DFT results

HSE06 gives Ni2HfO3(O2) [Pnnm] a computed least direct gap of 4.30 eV and a density of 7.99 g/cm³.

HSE06 gives ordered Ga0.75Al0.25N [P63mc] a computed least direct gap of 3.81 eV, a density of 5.45 g/cm³ and an energy above competing phases of 2 meV/atom. In experiments on Ga0.75Al0.25N (alloy, P63mc), the band gap is 3.95 eV (film, 106 nm, 300 K, spectroscopic ellipsometry).

HSE06 gives Ca3As2 [R-3c] a computed least direct gap of 1.85 eV.

r²SCAN+U+rVV10 gives CoF6Sb [P-3] a computed least direct gap of 3.91 eV.

r²SCAN gives Be2GeO4 [I-42d] a computed least direct gap of 4.78 eV.

r²SCANh gives Hf2Nb2O13Sn4 [P1] a computed least direct gap of 2.63 eV, a density of 6.58 g/cm³ and an energy above competing phases of 55 meV/atom.

HSE06 gives AlCl3Cs [R-3m] a computed least direct gap of 5.10 eV.

r²SCANh gives BaIr2O5 [P-1] a computed least direct gap of 1.17 eV and a density of 8.24 g/cm³.

r²SCAN predicts that Bi2MoO6 [Cmce] has a computed least direct gap of 0.61 eV.

r²SCAN+rVV10 predicts that HfO6Sn2 [Pmn21] has a computed least direct gap of 2.08 eV.

r²SCAN+U predicts that Co4Cu3O7 [P-3m1] has a computed least direct gap of 1.29 eV.

HSE06 gives YFeO3 [P63cm] a computed least direct gap of 3.05 eV, a density of 5.15 g/cm³ and an energy above competing phases of 14 meV/atom. When YFeO3 (Pnma) is measured, the band gap is 2.6 eV (n-type electrode). When YFeO3 (perovskite, Pnma) is measured, the density is 5.667 g/cm³ (from unit-cell volume).

HSE06 gives C2Ge3Ni2O12 [C2/m] a computed least direct gap of 4.33 eV, a computed band gap with spin-orbit coupling of 4.31 eV, a density of 4.55 g/cm³ and an energy above competing phases of 157 meV/atom.

r²SCANh gives Ni3(PO4)2 [R-3m] a computed least direct gap of 4.43 eV, a density of 4.92 g/cm³ and an energy above competing phases of 52 meV/atom. Experimentally, Ni3(PO4)2 (P21/c) has a band gap of 4.74 eV (powder, diffuse reflectance).

HSE06 predicts that YCuTeS [P3m1] has a computed least direct gap of 2.50 eV and a computed band gap with spin-orbit coupling of 1.47 eV.

r²SCAN predicts that As2CaS6Si [P-1] has a computed least direct gap of 1.80 eV.

HSE06 gives As2Pd3S6 [R3] a computed least direct gap of 1.93 eV.

r²SCAN gives AuGaSe3Sr [P4cc] a computed least direct gap of 1.70 eV.

HSE06 gives Al20Cu3Sb21 [P3] a computed least direct gap of 1.48 eV and a computed band gap with spin-orbit coupling of 1.20 eV.

r²SCAN predicts that IrMg2O4 [Imma] has a computed least direct gap of 0.31 eV.

HSE06 predicts that O4RuSb [I41md] has a computed least direct gap of 1.93 eV.

r²SCAN gives Ge2La2N5V [P-4] a computed least direct gap of 1.81 eV.

r²SCAN predicts that O5Sn2Sr [C2/c] has a computed least direct gap of 2.25 eV.

r²SCAN predicts that NiZrWN4 [P2/c] has a computed least direct gap of 0.48 eV.